[revPBE] MoTi (010) surface [Cmmm, orthorhombic], 11.6 Å film: E_vac − EF = 3.97 eV
[DFT-PBEsol] AgYSb2 (100) surface [P4/nmm, tetragonal], 6.4 Å film: E_vac − EF = 4.34 eV
[DFT-PBE] TiHfN2 (010) surface [C2/m, monoclinic], 6.1 Å film: E_vac − EF = 3.30 eV
[DFT-PBE] face-centered cubic lanthanum (001) surface, 15.3 Å film: E_vac − EF = 2.78 eV; vs measured: La (phase not stated): work function 3.3 eV (thermionic)
[RPBE] WMoSi4 [C2/m], (100) surface, 11.7 Å film: E_vac − EF = 4.35 eV
[DFT-PBE] B2 AuMg (110) surface, 11.5 Å film: E_vac − EF = 3.73 eV
[DFT-r2SCAN] AlCu [Pmmn], (001) surface, 10.3 Å film: E_vac − EF = 4.28 eV
[AM05] cubic GaMo4S8 (001) surface, 4.8 Å film: E_vac − EF = 4.62 eV
[PBE+D3(BJ)] 3R-tantalum disulfide [R3m, rhombohedral], two-dimensional structure, 4 layers: E_vac − EF = 5.95 eV; vs measured: TaS2 (P63/mmc): work function 5.6 eV
[DFT-PBEsol] fluorite-type cobalt disilicide (110) surface, 5.6 Å film: E_vac − EF = 4.95 eV; vs measured: CoSi2 (Fm-3m): work function 4.4 eV
[DFT-PBEsol] Ge2BiSb3Te8 [Cm, monoclinic], two-dimensional structure, 2 layers (remark: doubtful): E_vac − EF = 4.30 eV
[DFT-PBEsol] CoNiSi4 [C2/m], (001) surface, 12.9 Å film: E_vac − EF = 5.05 eV